Benchmark for USb2 (P4/nmm)

Density: calculated: PBEsol 10.39 g/cm³; r²SCAN 9.53 g/cm³; r²SCAN+rVV10 9.71 g/cm³ | measured: 10.04 g/cm³ (tetragonal)
Formation energy: calculated: r²SCAN -0.515 eV/atom; PET-OMat-S (machine-learned potential) -0.264 eV/atom; r²SCAN+rVV10 -0.524 eV/atom; PBEsol -0.2 eV/atom; HSE06 -0.764 eV/atom; MACE-MPA-0 (machine-learned potential) -0.254 eV/atom | measured: -173.6 kJ/mol, or -0.5997 eV/atom (formation enthalpy, 298.15 K, direct reaction calorimetry); -176 kJ/mol, or -0.608 eV/atom (formation enthalpy, 298 K)
Lattice constant c: calculated: PBEsol 8.509 Å | measured: 8.759 Å (tetragonal)
Volume: calculated: r²SCAN 27.96 Å³/atom; PET-OMat-S (machine-learned potential) 27.02 Å³/atom; MACE-MPA-0 (machine-learned potential) 26.84 Å³/atom; r²SCAN+rVV10 27.45 Å³/atom; LDA 25.14 Å³/atom; PBEsol 25.66 Å³/atom; HSE06 27.52 Å³/atom; HSEsol 26.76 Å³/atom; SevenNet-0 (machine-learned potential) 26.91 Å³/atom | measured: 26.59 Å³/atom (diffraction)
Bulk modulus: calculated: PBEsol 84.51 GPa; MACE-MPA-0 (machine-learned potential) 76.41 GPa | measured: 68.7 GPa (tetragonal anti-Cu2Sb type, 300 K, powder X-ray diffraction in diamond anvil cell)
Band gap: calculated: vdW-DF-cx+SOC 0.00 eV; r²SCAN 0.00 eV; rVV10 0.00 eV; HSEsol 0.00 eV; r²SCAN+rVV10 0.00 eV; rMS-RPBEl 0.00 eV; PBEsol+SOC 0.00 eV; LDA 0.00 eV; PBEsol 0.00 eV; HSE06 0.00 eV; PBEsol+U 0.00 eV; AM05 0.00 eV; WC 0.00 eV; MS1 0.00 eV | measured: 0 eV (a metal, no gap)